DFT results

trigonal GaCoNa2O4 (P-3m1, #164), at a pressure of 20 GPa by LAK => calculated band gap 2.42 eV
GaInSe2, 2D slab, in-plane εxx = εyy = +1% by BLYP => calculated band gap 0.84 eV
HfZrO4 (Pc), -0.8% biaxial strain in the (001) plane by DFT (PBEsol) => calculated band gap 3.99 eV
monoclinic AlInN2 (Cm, #8) by DFT (PBE) => calculated band gap 1.11 eV [experiment: Al0.5In0.5N (alloy, wurtzite, P63mc): optical gap 2.56 eV (film, sputtered on sapphire, degenerate n-type 10^20-10^21 cm-3, Burstein-Moss shifted)]
GeBiSbTe4, 2D slab, uniaxial strain of +3% parallel to the shortest primitive vector by hybrid DFT (HSE06) => calculated band gap 1.02 eV
cubic BiCs3 (Fm-3m, #225), at a pressure of 2 GPa by DFT (PBEsol) => calculated band gap 0.82 eV [experiment: BiCs3 (β, Fm-3m) at ambient pressure: band gap 0.55 eV]
trigonal GeSi4C (P3m1, #156), under biaxial strain of +1% in the (0001) plane by DFT (LDA) => calculated band gap 0.00 eV
rhombohedral NaKO8I2 (R-3m, #166) by PBE0@PBE => calculated band gap 5.07 eV
tetragonal TiPbO2S (P4mm, #99) by GW (G₀W₀@LDA) => calculated band gap 2.14 eV
GeSnS2Se2, 2D slab by hybrid DFT (HSE06) => calculated band gap 0.96 eV
orthorhombic As3InO4Se2 (Amm2, #38) by DFT (LDA) => calculated band gap 0.00 eV
monoclinic SnCu2S3 (Cc, #9), under biaxial strain of -1.6% in the (100) plane by DFT (PBEsol) => calculated band gap 0.00 eV
monoclinic In3Sc2YN6 (C2/m, #12), under biaxial strain of +1% in the (010) plane by HSE03 => calculated band gap 2.67 eV
trigonal MoWSSe3 (P3m1, #156), uniaxial ε_[11-20] = +2%, ε⊥ = 0 by GW (G₀W₀@LDA) (remark: doubtful) => calculated band gap 1.04 eV
trigonal PbSi5C5Sn (P3m1, #156), at a pressure of 1 GPa by DFT (r2SCAN) => calculated band gap 0.00 eV
rhombohedral GeSi4C5 (R3m, #160) by DFT (PBEsol) => calculated band gap 0.00 eV
tetragonal TiPbO3, +1.2% [100] uniaxial strain by HSEsol => calculated band gap 3.13 eV
hexagonal diamond Si (P6_3/mmc, #194), +1% [1-100] uniaxial strain by GW (G₀W₀@PBE) => calculated band gap 0.84 eV [experiment: unstrained Si (4-layer polytype, P63/mmc): band gap 1.2 eV (optical transmission)]
cubic FeMg2H6 (Fm-3m, #225) by HSE03 => calculated band gap 3.88 eV
tetragonal Al2GaPAs2 (I-4m2, #119), under biaxial strain of +1% in the (001) plane by PBE0@PBE => calculated band gap 2.53 eV
trigonal PtCs2C2 (P-3m1, #164) by hybrid DFT (HSE06) => calculated band gap 1.92 eV
rhombohedral Cd5S2SeTe2 (R3m, #160), -1.5% [0001] uniaxial strain by r2SCAN+D3(BJ) => calculated band gap 0.50 eV
cubic CuIn2 (Fm-3m, #225), at a pressure of 20 GPa by optB88-vdW => calculated band gap 0.00 eV
Ta2O5 (Pmmn), -1.5% biaxial strain in the (100) plane by HSE06@PBE => calculated band gap 3.93 eV [experiment: unstrained Ta2O5 (phase not stated): band gap 3.85 eV (crystalline)]
rhombohedral TiZrMg2S6 (R3, #146) by GLLB-SC => calculated band gap 2.10 eV
tetragonal Zr2SrBaO6 (P4/mmm, #123), (001) in-plane biaxial strain of +2%, no out-of-plane cell relaxation by HSE06@PBE => calculated band gap 4.97 eV
tetragonal Ag (I4/mmm, #139) by DFT (PBE) => calculated band gap 0.00 eV [experiment: Ag (Fm-3m): band gap 0 eV (a metal, no gap)]
rhombohedral HfSrO3 (R3m, #160) by GW (G₀W₀@PBE) => calculated band gap 5.51 eV [experiment: HfSrO3 (cubic perovskite, Pm-3m): band gap 6.1 eV]
tetragonal Al7Ga (P4/mmm, #123) by DFT (PBEsol) => calculated band gap 0.00 eV
tetragonal Zr2BiRbO6 (P4/mmm, #123) by HSE06@PBE => calculated band gap 3.40 eV
monoclinic PdPtGeSi (P2_1/m, #11), under biaxial strain of +0.5% in the (001) plane by DFT (PBE) => calculated band gap 0.00 eV
tetragonal SnSiC2 (P-4m2, #115), (100) in-plane biaxial strain of +1%, no out-of-plane cell relaxation by GW (G₀W₀@PBE) => calculated band gap 1.61 eV